With MACE-MPA-0 (machine-learned potential), we obtain for Zr<sub>3</sub>O<sub>5</sub> (space group C2/c, no. 15) an average volume per atom of 13 A^3/atom.
With HSE06, we obtain for Hf4ZrAg5 (space group P4/mmm) an average volume per atom of 20 A^3/atom.
With PBEsol, we obtain for CeY3Rh4P4 (space group C2) an average volume per atom of 18 A^3/atom.
Calculations on CeMg2Si2-type BaPd<sub>2</sub>As<sub>2</sub> (pressurized to 3 GPa) with optPBE-vdW yield an average volume per atom of 22 A^3/atom.
With PET-MAD-S 1.6 (machine-learned potential), we obtain for AuCuS (space group Cmcm, no. 63) an average volume per atom of 19 A^3/atom.
Calculations on hcp aluminum (space group P6<sub>3</sub>/mmc, no. 194) (-1.6% strain applied along the [0001] axis) with r2SCAN (remark: doubtful: the k-mesh, or the interpolation on it, may be too coarse) yield an average volume per atom of 16 A^3/atom. Measurements on unstrained Al (Fm-3m) find a volume of 16.41 Å³/atom (diffraction).
Calculations on YbMn<sub>2</sub>Pb<sub>2</sub> (space group I4/mmm, no. 139) with PBEsol (remark: not the ground state) yield an average volume per atom of 21 A^3/atom.
With r2SCAN, we obtain for SrCu<sub>2</sub>SiS<sub>4</sub> (space group P-42c, no. 112) an average volume per atom of 21 A^3/atom.
Calculations on Y<sub>6</sub>AsP<sub>4</sub>Bi (space group C2/m, no. 12) (+1.6% strain applied along the [001] axis) with PBEsol yield an average volume per atom of 24 A^3/atom.
Calculations on TiWN (space group P4/nmm) with rMS-RPBEl yield an average volume per atom of 12 A^3/atom.
Calculations on thiourea (CH<sub>4</sub>N<sub>2</sub>S) phase VI (pressurized to 6 GPa) with rVV10 yield an average volume per atom of 8 A^3/atom.
With PBEsol, we obtain for Ag<sub>2</sub>SnS<sub>2</sub>Te (space group Cmc2<sub>1</sub>, no. 36) (+0.5% strain applied along the [100] axis) an average volume per atom of 26 A^3/atom.
Calculations on AuCu<sub>2</sub>Hg (space group I-4m2, no. 119) with r2SCAN yield an average volume per atom of 15 A^3/atom.
With SCAN, we obtain for Mg<sub>2</sub>SnZnO<sub>4</sub> (space group P2/m, no. 10) (pressurized to 16 GPa) an average volume per atom of 10 A^3/atom.
Calculations on CuNiO<sub>2</sub> (space group Pmmm, no. 47) (+1% strain applied along the [010] axis) with PET-OMat-S (machine-learned potential) yield an average volume per atom of 11 A^3/atom.
With PBEsol, we obtain for SrTaSb<sub>2</sub> (space group R-3m, no. 166) an average volume per atom of 27 A^3/atom.
Calculations on YCo<sub>2</sub>Ga<sub>2</sub> (space group I4/mmm, no. 139) with r2SCAN yield an average volume per atom of 16 A^3/atom.
Calculations on Li2ThBi2 (space group P-3m1) (at 3 GPa) with SevenNet-0 (machine-learned potential) yield an average volume per atom of 27 A^3/atom.
Calculations on Mg<sub>2</sub>V<sub>2</sub>O<sub>7</sub> (magnesium pyrovanadate) (space group P-1, no. 2) (-0.5% strain applied along the [010] axis) with r2SCAN yield an average volume per atom of 12 A^3/atom. When unstrained Mg2V2O7 (P-1) is measured, the volume is 12.13 Å³/atom (diffraction).
With PET-MAD-S 1.6+D3(BJ) (machine-learned potential), we obtain for GeBiSe (space group C2/m, no. 12) an average volume per atom of 30 A^3/atom.
With BEEF-vdW, we obtain for GeSi5 (space group P2/c) (+3% biaxial strain in the (001) plane) an average volume per atom of 22 A^3/atom.
Calculations on POI<sub>3</sub> (space group Pmn2<sub>1</sub>, no. 31) with r2SCAN+D3(BJ) yield an average volume per atom of 38 A^3/atom.
With PBEsol, we obtain for Ba4TiSn2RuO12 (space group R-3m) an average volume per atom of 14 A^3/atom.
With HSE06, we obtain for Mg4Zn3CdSe8 (space group C2) an average volume per atom of 25 A^3/atom.